How well do first-principles methods describe pyrite-type FeTe2?

### Lattice constant a
| source | value | notes |
|---|---|---|
| PBE | 6.266 Å | calculated |
| PBEsol | 6.178 Å | calculated |
| r2SCAN | 6.276 Å | calculated |
| rev-vdW-DF2 | 6.253 Å | calculated |
| lab | 6.294 Å | pyrite, synthesized under high pressure |
| lab | 6.294 Å | - |
| lab | 6.293 Å | pyrite |